## CH₄N₂S (thiourea) [Pmc2₁, No. 26], at p = 2 GPa
HSE06+D3 results
computed direct band gap: 4.420 eV

## Li₅PTe [P4/mmm, No. 123], keeping the Li₅PSe lattice
HSE06 hybrid DFT results
computed direct band gap: 2.402 eV
reciprocal of the direction-averaged inverse hole effective mass: 0.434 m0

## C₂N₄O₄Te₃ [C2/c, No. 15]
r2SCAN meta-GGA results
computed direct band gap: 0.764 eV

## Cd3Hg5O8 [P1], at 2 GPa
evGW0@PBEsol results
computed direct band gap: 1.396 eV

## beta-silicon nitride, -2.4% uniaxial deformation along [0001]
DFT (PBEsol) results
computed direct band gap: 4.720 eV
experiment: unstrained Si3N4 (Fd-3m): band gap = 5.05 eV

## Cs₂UO₂Cl₄ (cesium uranyl chloride) [C2/m, No. 12], (010)-plane biaxial strain: +4.5%
M05 results
computed direct band gap: 5.077 eV

## C₂₀H₁₇ClN₂O₄ [P1, No. 1]
evGW0@PBEsol results
computed direct band gap: 5.787 eV

## Sr₂PbTiO₆ [P4mm, No. 99]
HSE06 hybrid DFT results
computed direct band gap: 2.749 eV

## Li2Sn2Se3 [C2/m]
sX-LDA results
remark: doubtful: the gap is so narrow that the bands may be crossed or inverted
computed direct band gap: 0.670 eV

## Na₃AuTe₂ [I4₁32, No. 214], keeping the Ag₃AuTe₂ lattice
HSE06 hybrid DFT results
computed direct band gap: 2.556 eV

## NaAs3O4Br2 [Amm2], on the lattice of NaSb3O4Br2
HSE06 hybrid DFT results
computed direct band gap: 1.943 eV

## Ge4SeTe3 [Cm]
B1WC results
computed direct band gap: 0.882 eV

## Rb₂LaYO₄ [P2/m, No. 10]
HSE06 hybrid DFT results
computed direct band gap: 4.626 eV
reciprocal of the direction-averaged inverse hole effective mass: 1.091 m0

## Ga₃Al₃As₄Sb₂ [P3m1, No. 156]
r2SCAN meta-GGA results
computed direct band gap: 0.163 eV

## C8H7BrO2 [P-1]
HSE06+D3 results
computed direct band gap: 3.491 eV

## C₃Se₂ [Cmce, No. 64]
B1WC results
computed direct band gap: 2.215 eV

## Ba₃Bi₂As₄ [C2/c, No. 15]
DFT (PBEsol) results
computed direct band gap: 0.649 eV

## C₆H₅ClN₂O₂ [Pc, No. 7], at p = 0.5 GPa
revPBE0 results
computed direct band gap: 3.178 eV

## monoclinic lanthanum tantalate
B3LYP results
computed direct band gap: 5.393 eV

## ZnHfO₃ [R3c, No. 161]
HSE06 hybrid DFT results
computed direct band gap: 5.435 eV

## ZnSiP₂ (zinc silicon phosphide) [Aem2, No. 39], keeping the ZnGeP₂ lattice
r2SCAN meta-GGA results
computed direct band gap: 0.590 eV
experiment: unstrained ZnSiP2 (chalcopyrite, I-42d): smallest direct gap = 2.98 eV (A transition, pseudodirect material)

## HgZn₂SeTe₂ [P3m1, No. 156]
LC-ωPBE results
computed direct band gap: 5.125 eV

## AgSeO2F [P21/m], on the lattice of NaSeO2F
HSE06 hybrid DFT results
computed direct band gap: 4.092 eV
reciprocal of the direction-averaged inverse hole effective mass: 3.068 m0

## SrAuTeF [P4/nmm, No. 129]
DFT (PBEsol) results
computed direct band gap: 0.612 eV